Simulation summary

* CdTiNSb (P3m1): PBE density 5.257 g/cm³, mean distance to the nearest neighbour 2.166 Å, lattice constant a 4.126 Å, lattice constant c 6.343 Å, mean distance from the Cd site to its 8 nearest neighbours 2.903 Å
* Pt2GeSi (Pmc21), +0.75% biaxial strain in the (001) plane: MACE-MPA-0 (machine-learned potential) energy relative to the unstrained cell 1.204 meV/atom, mean in-plane stress, positive in tension 1.594 GPa
* ordered Si0.5Sn0.5 (R-3m, no. 166): PET-OMat-S (machine-learned potential) shear modulus (Hill average) 20.54 GPa, Young's modulus (Hill average) 53.88 GPa, elastic constant C11 68.92 GPa, elastic constant C12 32.84 GPa, elastic constant C13 33.39 GPa, elastic constant C33 97.61 GPa
* K2Cr4O9 (P42/m, no. 84): PBE+U magnetic moment 0.00 μB/atom
* Hf3N2O3 (Cmcm): rSCAN hole mass (harmonic mean over directions) 0.976 m_e
* ordered Mg0.5Zn0.5O (Pmc21, no. 26), uniaxial strain ε = +3% along [100]: GW (G0W0@PBEsol) calculated band gap 3.84 eV [experiment: Mg0.5Zn0.5O (alloy): band gap = 4.5 eV (film, metastable solid solution)]
* Hf4S5Se3 (Cm): PBEsol formation energy -1.49 eV/atom
* B1 RbH, -1% equibiaxial strain in (001): LDA volume 24.1 Å³/atom [experiment: unstrained RbH (Fm-3m): volume = 27.50 Å³/atom (diffraction)]
* ordered Ge0.75Si0.25 (R-3m, no. 166), +1.5% equibiaxial strain in (0001): PBE lattice constant a 4.077 Å, lattice constant c 39.13 Å, density 4.351 g/cm³, mean distance to the nearest neighbour 2.457 Å, shortest distance from Si to its first shell of neighbours 2.365 Å, longest distance from Si to its first shell of neighbours 2.476 Å
* Pb2TeO5 (C2/c): HSE06@PBE calculated band gap 3.18 eV
* Mo2Ir (Fm-3m, no. 225), under 3 GPa: r2SCAN density of states within about 0.2 eV of the Fermi level 0.860 states/eV per atom, mean Fermi velocity 3.992 10⁵ m/s
* Na2SrSnO4 (P-6m2, no. 187): r2SCAN (remark: doubtful: it includes the strain energy of another functional's geometry) formation energy -1.96 eV/atom
* ordered CdTe0.5S0.5 (P4/mmm, no. 123): LDA volume 23.3 Å³/atom
* vacancy-ordered double perovskite K2TiCl6 (Fm-3m), +0.8% uniaxial strain along [110]: PBEsol density 2.444 g/cm³, mean distance to the nearest neighbour 2.578 Å, shortest distance from Ti to its first shell of neighbours 2.331 Å, longest distance from Ti to its first shell of neighbours 2.335 Å, mean transverse strain -0.217 % [experiment: unstrained K2TiCl6 (Fm-3m): density = 2.4 g/cm³ (298 K)]
* Mg3CdZn4Te8 (Pm, no. 6): mBJ hole mass (harmonic mean over directions) 0.467 m_e
* trigonal LiNbO3: PBEsol energy relative to the R-3c structure -26.85 meV/atom
* TaTiSi2 (Cmmm, no. 65): PET-OMAD-S (machine-learned potential) lowest optical phonon at the zone centre (negative if imaginary) -56.32 cm⁻¹
* ScInAlN3 (Imm2): rSCAN volume 10.8 Å³/atom
* LaNbC2 (P4/mmm, no. 123): PBEsol formation energy 0.18 eV/atom
* NiAgCuAl (F-43m, no. 216): SevenNet-0 (machine-learned potential) formation energy -0.16 eV/atom
* post-perovskite CaIrO3, under 12 GPa: PBE spin polarisation near the Fermi level -9.23 %
* AgGaTe2 (I-42d, no. 122): LDA (remark: without LO-TO splitting) highest zone-center phonon 209 cm-1
* γ''-FeN, +2.4% equibiaxial strain in (001): PBEsol density of states within about 0.2 eV of the Fermi level 0.682 states/eV per atom, mean Fermi velocity 3.480 10⁵ m/s, energy relative to the unstrained cell 8.134 meV/atom, mean in-plane stress, positive in tension 6.279 GPa
* Sn2GeSiO8 (Pm, no. 6), under biaxial strain of +1.5% in the (001) plane, other dimensions fixed: r2SCAN+rVV10 hole mass (harmonic mean over directions) 1.621 m_e